DFT (r2SCAN) run on CsMnHfAsS2 (Cmcm, no. 63) finished: calculated band gap = 0.7 eV
DFT (r2SCAN) run on Tl2CuBeF6 (P21/m) finished: calculated band gap = 1.5 eV
DFT (r2SCAN) run on Y3UN4 (I4/mmm, no. 139) finished: maximum local magnetic moment = 1.43 μB, spontaneous magnetization = 0.18 T, ferromagnetic stabilization energy relative to the lowest competing magnetic order = 10 meV per magnetic atom
DFT (r2SCAN) run on SrCuOCl2 (C2/c, no. 15) finished: V/N = 24 Å³ per atom
rev-vdW-DF2 run on La2GeI2 (P-3m1) finished: net magnetic moment μ = 0.0 μ_B/atom
DFT (r2SCAN) run on NaLiCr2S4 (Imma) finished: maximum local magnetic moment = 2.87 μB, spontaneous magnetization = 0.52 T
DFT (r2SCAN) run on CaSc3SbTe4 (P21/m, no. 11) finished: net magnetic moment μ = 0.0 μ_B/atom
DFT (r2SCAN) run on Ba2SrMoO6 (C2/m, no. 12) finished: volumetric mass density = 5.84 g/cc, E_compound − E_competing phases = -16 meV/atom, cohesive energy (E_coh) = 5.72 eV/atom
DFT (r2SCAN) run on Na2FeCuAs2 (P-4m2, no. 115) finished: net magnetic moment μ = 0.0 μ_B/atom
hybrid DFT (HSE06) run on pyrite-type SiO2 (Pa-3, no. 205) finished: calculated minimum vertical gap between the valence and conduction bands = 6.47 eV [expt.: SiO2 (P42/mnm): optical gap 8.75 eV (single crystal, 290 K, optical absorption threshold)]
a study of an altermagnet's splitting in HSE06 (with r2SCAN's k-mesh correction) run on SrCuCrF7 (Imma, no. 74) (remark: from a coarse k-mesh) finished: HSE06 mean altermagnetic band splitting = 0.079 eV
DFT (r2SCAN) run on LaAl3 (Pm-3m, no. 221) finished: net magnetic moment μ = 0.0 μ_B/atom